Simulation summary

When monoclinic Sr2Zn2As3 in C2/m, no. 12 (-3.6% equibiaxial strain in (001)) is calculated with PBEsol, the cell volume per atom is 22 Å3/atom. When unstrained Sr2Zn2As3 (C2/m) is measured, the volume is 23.86 Å³/atom (173 K, diffraction).
When monoclinic BaSBr in C2/m, no. 12 is calculated with PET-MAD-S 1.6 (machine-learned potential), the cell volume per atom is 34 Å3/atom.
We ran r²SCAN-L on SrGe3Te4 in Pm and found that its cell volume per atom is 31 Å3/atom.
When monoclinic VWGe4 in C2/m, no. 12 is calculated with r2SCAN, the cell volume per atom is 15 Å3/atom.
When rhombohedral Sc2GeAt2 in R-3m, no. 166 (-1% equibiaxial strain in (0001)) is calculated with rev-vdW-DF2, the cell volume per atom is 29 Å3/atom.
When tetragonal Zr8C4N in P-4m2, no. 115 is calculated with r2SCAN, the cell volume per atom is 16 Å3/atom.
When orthorhombic VMnCoNi in Pmmm, no. 47 is calculated with LDA, the cell volume per atom is 10 Å3/atom.
When rhombohedral CdCN2 (cadmium carbodiimide) in R-3m, no. 166 (-2.4% equibiaxial strain in (0001)) is calculated with PET-OMat-S (machine-learned potential), the cell volume per atom is 13 Å3/atom. Experiment gives unstrained CdCN2 (R-3m) a volume of 13.10 Å³/atom (diffraction).
When Chevrel-phase Mo3Te4 (uniaxial [0001] strain of +2%) is calculated with r2SCAN, the cell volume per atom is 27 Å3/atom. Experiment gives unstrained Mo3Te4 (R-3) a volume of 24.94 Å³/atom (293 K, diffraction).
When orthorhombic CaPd5AlGa in Cmmm, no. 65 is calculated with r2SCAN, the cell volume per atom is 16 Å3/atom.
We ran PBEsol on Pd4In3Sn3 in P2/c and found that its cell volume per atom is 20 Å3/atom.
When Li2PbSnS2Se2 in P-421m is calculated with HSE06, the cell volume per atom is 25 Å3/atom.